DFT results

When ordered Sn0.875Si0.125 (space group P-43m, #215) is calculated with MACE-MPA-0 (machine-learned potential), the formation energy is 0.07 eV/atom.
We ran GGA-PBE on Sn5CuO6 (space group Cm, #8) and found that its formation energy is -1.13 eV/atom.
We ran r²SCAN on lithium scandate (LiScO2) (space group P63/mmc, #194) and found that its formation energy is -3.08 eV/atom.
We ran GGA-PBEsol on Sn2InCuO6 (space group Amm2, #38) and found that its formation energy is -1.11 eV/atom.
When ZnCrSe2 (space group P3m1, #156) is calculated with GGA-PBEsol, the formation energy is -0.31 eV/atom.
When Hf2Zr2TiN5 (space group R-3m) is calculated with WC, the formation energy is -2.17 eV/atom.
When NbC (space group P-6m2) is calculated with GGA-PBE, the formation energy is -0.20 eV/atom. When NbC (cubic, Fm-3m) is measured, the formation enthalpy is -138.1 kJ/mol (298 K).
When Ag4BaPSb (space group R3m, #160) is calculated with PET-MAD-S 1.6 (machine-learned potential), the formation energy is -0.36 eV/atom.
When PbCs2Te3 (space group Cmcm, #63) is calculated with GGA-PBE (remark: doubtful: it includes the strain energy of another functional's geometry), the formation energy is -0.76 eV/atom.
When RuCo8Ni (space group P3m1) is calculated with PET-OMat-S (machine-learned potential), the formation energy is 0.05 eV/atom.
We ran r²SCAN on MnTiCa2O6 (space group Fm-3m, #225) (remark: not the ground state; doubtful: it includes the strain energy of another functional's geometry) and found that its formation energy is -3.01 eV/atom.
We ran SevenNet-0 (machine-learned potential) on AlCo4Si (space group P-6m2, #187) and found that its formation energy is -0.36 eV/atom.
When ordered Ni2Ge0.5Sn0.5 (space group P-6m2, #187) is calculated with SevenNet-l3i5 (machine-learned potential), the formation energy is -0.20 eV/atom.
When V4FeMnO12 (space group C2, #5) is calculated with PBE+U, the formation energy is -2.27 eV/atom.
We ran DFT-LDA on CuGaO2 (space group P-6m2) and found that its formation energy is -1.10 eV/atom.
We ran PBE+U on K3VGe2O7 (space group P63/mmc) and found that its formation energy is -2.17 eV/atom.
We ran DFT-LDA on Ga3NPAs (space group P3m1, #156) (remark: doubtful: it includes the strain energy of another functional's geometry) and found that its formation energy is -0.20 eV/atom.
When ordered PtGe0.5Si0.5 (space group Pmc21, #26) is calculated with GGA-PBE (remark: doubtful: it includes the strain energy of another functional's geometry), the formation energy is -0.50 eV/atom.
We ran SevenNet-l3i5 (machine-learned potential) on Zr3SiO8 (space group Amm2, #38) and found that its formation energy is -2.95 eV/atom.
When cesium strontium iodide (CsSrI3) (space group Pm-3m, #221) is calculated with PBE+D3, the formation energy is -1.96 eV/atom.
When MoPb2 (space group P6222) is calculated with GGA-PBE, the formation energy is 0.72 eV/atom.
When Mo2WRu (space group Fm-3m, #225) is calculated with GGA-PBE, the formation energy is 0.19 eV/atom.
We ran PBE+D3(BJ) on VSnS2Te2 (space group P-6m2, #187) and found that its formation energy is -0.30 eV/atom.
We ran GGA-PBEsol on RuO2 (space group P42/mnm) and found that its formation energy is -1.12 eV/atom. In the lab, it shows a formation enthalpy of -305.1 kJ/mol (298 K, Kubaschewski thermochemical tables).